Calculated properties

Crystal	Symmetry	System	Theory	Remark	Result	lab value
S2 Sb1	No. 12	biaxial ε∥ = -1%, (001) plane	DD-r²SCANH	-	computed band gap 1.2 eV	-
Pt8 Ti1	No. 139	-	optB88-vdW	-	energy of formation -0.5 eV/atom	-
Au1 I2 Na3	No. 139	-	DFT (LDA)	-	mean electron mass 0.54 m_e	-
Ga3 N1 P1 Sb1	No. 8	-	DFT-PBEsol	-	bulk modulus 74 GPa	-
Ag3 K4 Na1 O4	No. 121	-	DFT-r2SCAN	doubtful: the cell and its end members may not have kept one structure	energy of mixing from KNaO and KAgO in the P4/nmm structure 3.661 meV/atom	-
ordered GaP0.6Sb0.4	No. 160	-	PET-OMat-S (machine-learned potential)	-	elastic constant C44 31.41 GPa; Poisson's ratio (Hill average) 0.248; Vickers hardness (empirical estimate) 5.273 GPa; longitudinal speed of sound in a polycrystal 4.719 km/s; transverse speed of sound in a polycrystal 2.733 km/s; elastic Debye temperature 311.6 K	-
Mn3Ge	I4/mmm	-	EV93	not the ground state	net moment 1.2 μB/atom	saturation moment per atom 0.23 μB (D0_22, 298 K, composition Mn3.4Ge)
KNa2TlBr2Cl2	P2/m	-	LDA (VWN)	doubtful: it includes the strain energy of another functional's geometry	energy of mixing from KNa2TlCl4 and KNa2TlBr4 in the P2/m structure 12.53 meV/atom	-
C1 Ge3 Pb1 Si2 Sn1	No. 8	-	DFT-r2SCAN	-	mean distance from Sn to its nearest neighbour 2.329 Å; mean distance from Pb to its nearest neighbour 2.337 Å	-
2H-NbS2	-	biaxial ε∥ = +2.4%, (0001) plane	r²SCAN+D3(BJ)	without LO-TO splitting	top optical phonon 385 cm-1	unstrained NbS2 (3-layer polytype, R3m): highest zone-centre phonon 450 cm⁻¹ (Raman spectroscopy)
Ba1 O6 Ta2	No. 162	biaxial ε∥ = +1.5%, (11-20) plane	DFT-r2SCAN	without LO-TO splitting	top optical phonon 769 cm-1	-
Ce2 N2 Se1	No. 164	biaxial ε∥ = -2%, (0001) plane	PET-OMat-S (machine-learned potential)	without LO-TO splitting	top optical phonon 430 cm-1	-
Mg2Zn2SSe3	P3m1	-2% uniaxial strain along [11-20]	DFT-PBEsol	-	volume 23 Å³/atom	-
C6 Mo1 Ru1 Si4	No. 156	-	HISS	-	volume 11 Å³/atom	-
RbLi2SbBr6	R-3	-0.8% biaxial strain in the (0001) plane	MS2	-	volume 34 Å³/atom	-
Ag3 Ca1 Sr2	No. 123	-	DFT-r2SCAN	-	density 5.308 g/cm³; mean distance to the nearest neighbour 3.261 Å; lattice constant a 3.849 Å; lattice constant c 11.38 Å; mean distance from the Ag site to its first shell of neighbours 3.476 Å	-
N1 O1 Ta1	No. 12	biaxial ε∥ = +2.4%, (100) plane	DFT-r2SCAN	without LO-TO splitting	top optical phonon 959 cm-1	unstrained N1 O1 Ta1 (P21/c): highest zone-centre phonon 835 cm⁻¹ (powder, Raman at ambient conditions)
InGdPtGe2	I-4m2	-	DFT-r2SCAN	-	energy of formation -0.5 eV/atom	-
Co2InB2	Cmmm	-	DFT-PBEsol	-	bulk modulus 196 GPa	-
W5TaN6	P3m1	-	DFT-HSE06	-	energy of formation 0.0 eV/atom	-
Au3 Mo1 Zn2	No. 123	-	PET-OMat-S (machine-learned potential)	-	energy of formation 0.0 eV/atom	-
hexagonal diamond Sn	-	biaxial ε∥ = -1.5%, (0001) plane	vdW-DF2	-	volume 40 Å³/atom	unstrained Sn (I41/amd): volume 27.06 Å³/atom (298 K, diffraction)
Ge3 Pb1 Si3 Sn1	No. 6	biaxial ε∥ = -0.8%, (001) plane	DFT-PBEsol	-	computed band gap 0.0 eV	-
Br1 F3 Pd1 Tl2	No. 38	-	DFT-r2SCAN	doubtful	hole mass (harmonic mean over directions) 2.350 m_e	-
ordered MgSe0.25Te0.75	No. 160	-	DFT-r2SCAN	without LO-TO splitting	top optical phonon 307 cm-1	-
O8 Sn2 Ti1 V1	No. 71	-	mBEEF	doubtful	hole mass (harmonic mean over directions) 3.125 m_e	-
Ag1 Al1 Cu1 Ga1 O4	No. 82	-	DFT-HSE06	-	volume 12 Å³/atom	-
InGa5Sb6	P3m1	-	DFT-PBEsol	-	lowest optical phonon at the zone centre (negative if imaginary) 26.20 cm⁻¹	-
akimotoite (MgSiO3)	No. 148	-	DFT-r2SCAN	-	energy of formation -3.0 eV/atom	formation enthalpy -1490 kJ/mol (ilmenite, 298 K)
Au1 Bi3 Ni1	No. 11	+6.75% shear deformation between [010] and [001]	HISS	-	density of states within about 0.2 eV of the Fermi level 0.342 states/eV per atom; energy relative to the unstrained cell 3.724 meV/atom; shear stress 0.772 GPa	-
Ag2 Ba1 S2 Se2 Sn1	No. 5	biaxial ε∥ = -1%, (001) plane	PET-OMat-S+D3(BJ) (machine-learned potential)	-	lowest optical phonon at the zone centre (negative if imaginary) 35.33 cm⁻¹	-
cubic perovskite CsHgF3	No. 221	biaxial ε∥ = -1.2%, (111) plane	LDA (VWN)	-	mean electron mass 0.31 m_e	-